Computed values

potassium aluminum indium oxide (K$_{2}$AlInO$_{4}$) (No. 10) was studied in HSE06 hybrid DFT, where its computed band gap equals 4.40 eV.
yttrium gallium oxide (YGaO$_{3}$) (No. 155) was studied in DD-RSH-CAM+SOC, where its computed band gap equals 6.35 eV.
Within GW (G0W0 from PBEsol), Na3As-type Li$_{3}$P (at 9 GPa) is found to have a computed band gap of 1.17 eV.
RbAg3Te2 (P-3m1) (+0.8% biaxial strain in the (0001) plane) was studied in PBEsol+D3(BJ)+SOC, where its computed band gap equals 1.41 eV.
Within HSE06 hybrid DFT, BaIrGe (P4/nmm) (+3% biaxial strain in the (001) plane) (remark: doubtful: it relaxed to a cell whose proportions differ from the given one's by over 8%) is found to have a computed band gap of 0.00 eV.
Within HSE06 hybrid DFT, LaY$_{2}$Sn intermetallic (No. 123) is found to have a computed band gap of 0.00 eV.
Sc2GaN3 (Pmmm) was studied in r2SCAN meta-GGA, where its computed band gap equals 1.00 eV.
zinc blende BeTe (+3.38% shear strain between [110] and [001]) was studied in GGA-PBEsol, where its computed band gap equals 1.65 eV. Experiment gives unstrained BeTe (F-43m) a band gap of 2.8 eV.
Within HSE06 hybrid DFT, SrCaSn$_{2}$TeS$_{3}$ (No. 6) is found to have a computed band gap of 1.54 eV.
ZnAsS$_{3}$ (No. 12) (on the lattice of ZnPS3) was studied in sX-LDA, where its computed band gap equals 2.30 eV.
Pb$_{2}$MgSe$_{2}$Te (No. 71) was studied in evGW0@r2SCAN, where its computed band gap equals 0.70 eV.
Within DD-RSH-CAM, Ba$_{2}$NF (No. 166) (at 8 GPa) is found to have a computed band gap of 2.24 eV.
Within BEEF-vdW, VS2 (P42/mnm) is found to have a computed band gap of 0.00 eV.
Within r2SCAN meta-GGA, magnesium tin oxide (MgSnO$_{3}$) (No. 12) is found to have a computed band gap of 2.83 eV. In experiments on MgSnO3 (phase not stated), the optical gap is 3.38 eV (film, direct allowed, spray-deposited from 1:1 Mg:Sn solution, annealed at 500 C, Tauc plot).
Ga$_{3}$B$_{4}$P$_{7}$ (No. 119) (-2% biaxial strain in the (100) plane) was studied in r2SCAN meta-GGA, where its computed band gap equals 0.24 eV.
Within HSE06 hybrid DFT, indium copper sulfide (InCuS$_{2}$) (No. 156) is found to have a computed band gap of 1.49 eV. In the lab, InCuS2 (chalcopyrite, I-42d) shows a band gap of 1.55 eV.
Within DD-RSH-CAM+SOC, Pb$_{4}$SnS$_{4}$Se (No. 160) (remark: doubtful: the gap is so narrow that the bands may be crossed or inverted) is found to have a computed band gap of 0.11 eV.
wurtzite ZnS (-1.5% uniaxial strain along [1-100]) was studied in HSE06 hybrid DFT, where its computed band gap equals 3.41 eV. When unstrained ZnS (2H, P63mc) is measured, the band gap is 3.91 eV (2 K, gap at Gamma).
Within evGW@r2SCAN, AgGaPH (No. 156) (on the lattice of KGaPH) is found to have a computed band gap of 1.48 eV.
Within HSE06 hybrid DFT, SrMgAg$_{2}$Ga$_{2}$ intermetallic (No. 164) is found to have a computed band gap of 0.00 eV.
scandium hafnium nitride (Sc$_{2}$HfN$_{2}$) (No. 71) was studied in HISS, where its computed band gap equals 0.00 eV.
Within HSE06 hybrid DFT, WNbCSi (No. 25) (on the lattice of WMoCSi) is found to have a computed band gap of 0.00 eV.
Within HSE06 hybrid DFT, SrNb2O6 (Pbam) is found to have a computed band gap of 4.16 eV. When SrNb2O6 (P21/c) is measured, the band gap is 4.18 eV (powder, UV-vis diffuse reflectance absorption edge).
Within TM, CuSn intermetallic (No. 191) is found to have a computed band gap of 0.00 eV.